First-principles data

Cd3PbS2Te2 (space group P3m1, trigonal)
functional: LDA
cell volume per atom: 30.4 A^3/atom

YSc2InN4 (space group P4/mmm), +1% biaxial strain in the (001) plane
functional: MACE-MPA-0 (machine-learned potential)
cell volume per atom: 12.9 A^3/atom

antiperovskite Mg3NSb, at 5 GPa
functional: MACE-MPA-0+D3(BJ) (machine-learned potential)
cell volume per atom: 15.2 A^3/atom

SrAu2InSn (space group Imm2)
functional: PBEsol
cell volume per atom: 24.3 A^3/atom

Al4CuRu (space group R-3m, rhombohedral)
functional: MACE-MPA-0 (machine-learned potential)
cell volume per atom: 16.7 A^3/atom

L12 Pt3Ge
functional: LAK
cell volume per atom: 15.9 A^3/atom

AgSbF6 (space group R-3, rhombohedral)
functional: PBEsol+D3(BJ)
cell volume per atom: 13.9 A^3/atom
experiment: AgSbF6 (Ia-3): volume = 14.70 Å³/atom (diffraction)

ZrSc2Mg (space group P4/mmm, tetragonal)
functional: LDA
cell volume per atom: 21.9 A^3/atom

MgHg2SSe2 (space group P3m1)
functional: PET-OMat-S (machine-learned potential)
cell volume per atom: 22.5 A^3/atom

SnGeSe4 (space group C2, monoclinic), -2% axial strain in the [100] direction
functional: PET-OMat-S (machine-learned potential)
cell volume per atom: 31.9 A^3/atom

BN (space group F-43m), +1.2% uniaxial strain along [111]
functional: PBEsol
cell volume per atom: 5.9 A^3/atom
experiment: unstrained BN (F-43m): volume = 5.91 Å³/atom (diffraction)

LaCa2S3 (space group P-3m1, trigonal)
functional: r2SCAN+SOC
cell volume per atom: 23.9 A^3/atom